PBE+D3 gives ordered SnSe0.25S1.75 (#156) (remark: without LO-TO splitting) a highest Γ-point phonon frequency of 321 cm-1.
DFT-PBEsol gives a zinc-blende ZnTe(110) slab (thickness t = 8.7 Å) (remark: doubtful: it includes the strain energy of another functional's geometry) a surface formation energy of 0.33 J m⁻². When the (110) surface of ZnTe (F-43m) is measured, the surface energy is 0.56 J/m² ((110) face, fracture energy, fracture experiments).
MACE-MPA-0 (machine-learned potential) predicts that TiRuO4 (#113) has an arithmetic mean of the Voigt and Reuss shear moduli of 66.88 GPa, a Young's modulus E in the Hill approximation of 181.4 GPa, a C11 of 251.3 GPa, a C12 of 204.8 GPa, a C13 of 169.2 GPa and a C33 of 299.6 GPa.
DFT-PBEsol predicts that a CsKSe(110) slab (#216) (thickness t = 14.2 Å) has a mean nearest-neighbor separation of 3.370 Å, an extent of the slab's atomic coordinates along the surface normal of 11.96 Å and a smallest interatomic separation of 3.228 Å.
DFT (r2SCAN) predicts that Sn substituting for Ge in CaPd2Ge2 (I4/mmm) (1 in 10) has an energy of substitution of 0.25 eV.
DFT-PBEsol predicts that a cadmium-on-sodium substitution in NaScO2 (#166) (+4.5% (0001) epitaxial strain, dopant fraction 1/7) has an energy of substitution of 3.21 eV.
vdW-DF-cx predicts that Ti3Co2NiGe3 (#38) has a mean density of states in a window of roughly ±0.4 eV centred on EF of 0.839 states/eV per atom and a largest local spin magnetic moment μ_spin of 0.010 μ_B.
DFT-PBE gives TiMoN2 (P-6m2) an E_form of -0.94 eV per atom.
PET-OMat-S (machine-learned potential) gives Be2YNbSi2 (#164) a C44 of 116.6 GPa.
DFT-PBEsol gives a S-phase MgCuAl2(001) slab (thickness t = 14.2 Å) a surface formation energy of 1.55 J m⁻².
HSEsol predicts that a freestanding sheet of Al6Te3Se2S (remark: doubtful) has an ionization energy of 5.74 eV.
DFT-PBE gives a CuCrS2(11-20) slab (#160) (thickness t = 7.0 Å) a surface formation energy of 0.59 J m⁻².
rev-vdW-DF2 gives an ordered Sn0.25Si0.25Ge0.5(11-20) slab (#156) (H-terminated 4.2 Å slab) an ionization energy of 5.54 eV.
DFT-PBEsol predicts that the (010) surface of NaAgH2F4 (C2/m) (8.8 Å film) has an extent of the slab's atomic coordinates along the surface normal of 7.122 Å and a smallest interatomic separation of 1.095 Å.
PW91 gives TiTaSi4 (Pmma) (remark: doubtful: it includes the strain energy of another functional's geometry) an E_form of -0.37 eV per atom.
DFT-PBE predicts that the (100) surface of Sr2CuO3 (Immm) (3.6 Å film) has a surface formation energy of 0.83 J m⁻².
DFT (LDA) predicts that the (010) surface of CuGaSSe (Cc) (3.8 Å film) has an ionization energy of 5.79 eV.
DFT-PBEsol predicts that a LaAgSb2(100) slab (#129) (thickness t = 6.6 Å) has a mean nearest-neighbor separation of 2.941 Å, an extent of the slab's atomic coordinates along the surface normal of 4.943 Å and a smallest interatomic separation of 2.718 Å.
DFT-PBEsol gives a CaH2(110) slab (#225) (thickness t = 22.8 Å) an ionization energy of 2.56 eV.
r²SCAN+rVV10 predicts that a TaWMo(100) slab (#107) (thickness t = 7.9 Å) has a surface formation energy of 4.23 J m⁻².
DFT-PBE predicts that a MoNbAs2(10-10) slab (#164) (thickness t = 14.4 Å) has an electron work function of 4.57 eV.
DFT-PBE predicts that ScGa3O6 (R3) has a C44 of 69.06 GPa, a maximum phonon frequency at Γ (simulation cell) of 634.9 cm-1, a ν (Hill average) of 0.315, a vL (polycrystal) of 7.265 km s⁻¹, a shear sound speed (polycrystalline) of 3.773 km s⁻¹ and an elastic Debye temperature θD of 572.7 K.
DFT-PBE gives CoRu3 (#221) a computed bandgap of 0.00 eV.
hybrid DFT (HSE06) gives a B1 PbSe(001) slab (thickness t = 15.4 Å) a computed bandgap of 1.07 eV. Experiment gives bulk PbSe (Fm-3m) a band gap of 0.15 eV (12 K, laser emission).
DFT (LDA) predicts that a Sc3Al(0001) slab (#194) (thickness t = 5.0 Å) has an electron work function of 3.91 eV.
DFT (LDA) gives L12 Pd3Au a mean density of states in a window of roughly ±0.2 eV centred on EF of 1.302 states/eV per atom.
PET-OMAD-S (machine-learned potential) predicts that TlGaSeTe (#69) has a volume per atom of 27.6 A^3/atom.
DFT-PBEsol predicts that the (110) surface of chalcopyrite CuInSe2 (I-42d) (6.2 Å film) (remark: doubtful: it includes the strain energy of another functional's geometry) has a surface formation energy of 0.39 J m⁻².
r²SCAN+D3(BJ) gives ilmenite-type ZnGeO3 (R-3) an E_form of -1.79 eV per atom.
DFT-PBEsol gives SnSi2Ge3 (#44) an incompressibility of 71 GPa.
DFT-PBE gives S substituting for P (next to 6 Nb) in TaNb3AsP3 (Pmm2) (16.7% S) a lattice parameter a of 3.357 Å, a length of lattice vector b of 3.380 Å, a cell parameter along the c axis of 11.52 Å, an average nearest-neighbor distance at the 6-coordinate dopant site of 2.548 Å and a relative change in volume per atom of -0.308 %.
MACE-MPA-0 (machine-learned potential) predicts that W3Mo4 (#12) has a volume per atom of 15.8 A^3/atom.